tolbachite (CuCl2) (C2/m) / revPBE / lattice constant a: 12.785 Å / lattice constant b: 3.329 Å / lattice constant c: 9.965 Å / cell angle β: 140.46 degrees; vs experiment: a = 6.904, b = 3.3, c = 6.824 Å (298 K, powder X-ray diffraction, on the paper's own axes)
MnGeO3 (Pbca) / PBE+D3 (remark: D3 may have made this false) / formation energy: -1.59 eV per atom